Calculated properties

Within r2SCAN, cubic BaTiO3 (Pm-3m) (+3.6% shear strain between [001] and [110]) is found to have an electron effective mass of 0.64 electron masses. In experiments on unstrained BaTiO3 (phase not stated), the electron mass is 10 m_e (smallest effective mass, slightly oxygen-deficient).
Pb3SeO6 (Cmcm) was studied in vdW-DF-C09, where its electron effective mass equals 0.61 electron masses.
Within PBEsol, NaAg3I4 (P-43m) (+1.5% equibiaxial strain in (001), other strain components zero) is found to have an electron effective mass of 0.21 electron masses.
SnO (Pmn21) (+1% uniaxial strain along [001]) was studied in PBE+D3(BJ), where its electron effective mass equals 0.32 electron masses.
Within PBEsol, W2MoO9 (Cmmm) (under biaxial strain of +1% in the (010) plane) (remark: doubtful: the gap is so narrow that the bands may be inverted) is found to have an electron effective mass of 0.22 electron masses.
Within r2SCAN, a sheet of In2TeSe (+1% equibiaxial in-plane strain) is found to have an electron effective mass of 0.44 electron masses.
AlPO4 (I-4) (under biaxial strain of -0.75% in the (001) plane) was studied in r2SCAN, where its electron effective mass equals 0.56 electron masses.
Within LAK, In2Al3As5 (R3m) is found to have an electron effective mass of 0.10 electron masses.
NaAuC2N2 (R-3) (P = 5 GPa) was studied in optB88-vdW, where its electron effective mass equals 0.10 electron masses.
Within r²SCAN+SOC, SnO2 (P42/nmc) is found to have an electron effective mass of 0.18 electron masses. In experiments on SnO2 (P42/mnm), the electron mass is 0.3 m_e (density-of-states).
Li2HfMoO6 (R3) was studied in AM05 (remark: doubtful), where its electron effective mass equals 2.70 electron masses.
Ba2SbTaO6 (Fm-3m) was studied in LDA, where its electron effective mass equals 0.74 electron masses.
Within PBE, Mg7ZnO8 (P2/m) is found to have an electron effective mass of 0.34 electron masses.
Within PBEsol, Na6S5O (P31m) (+3.6% biaxial strain in the (0001) plane, other dimensions held) is found to have an electron effective mass of 0.34 electron masses.
Within GFN1-xTB (tight binding), MoW3S8 (Imm2) (-1.6% biaxial strain in the (001) plane) is found to have an electron effective mass of 0.98 electron masses.
GeSi2O6 (C222) was studied in PBEsol, where its electron effective mass equals 0.65 electron masses.
Within mBJ, 15R-ZnS ([11-20] axis strained uniaxially by -3.6%) is found to have an electron effective mass of 0.27 electron masses. Measurements on unstrained ZnS (F-43m) find an electron mass of 0.2 m_e (infrared cyclotron resonance in pulsed fields).
Within GLLB-SC, defect chalcopyrite ZnGa2Se4 is found to have an electron effective mass of 0.16 electron masses.
SrAl2ZrO6 (R32) was studied in r2SCAN, where its electron effective mass equals 2.42 electron masses.
Li2PbTa2O7 (I4/mmm) was studied in PBE, where its electron effective mass equals 0.46 electron masses.
Within PBE, KNaGeAs2 (Ima2) (remark: doubtful) is found to have an electron effective mass of 0.13 electron masses.
InGaAl3N5 (R3m) was studied in PBE, where its electron effective mass equals 0.22 electron masses.
Within r2SCAN, Ga3AlN4 (Amm2) ([010] axis strained uniaxially by -1%) is found to have an electron effective mass of 0.21 electron masses.
La2ZnSnO6 (P4/mmm) was studied in PBEsol, where its electron effective mass equals 0.73 electron masses.
Within r2SCAN, InPO4 (P3121) (+1.5% [1-100]/[11-20] shear strain) is found to have an electron effective mass of 0.49 electron masses.
Within LDA, Mg6O5S (P2/m) ([010] axis strained uniaxially by -2.25%) is found to have an electron effective mass of 0.31 electron masses.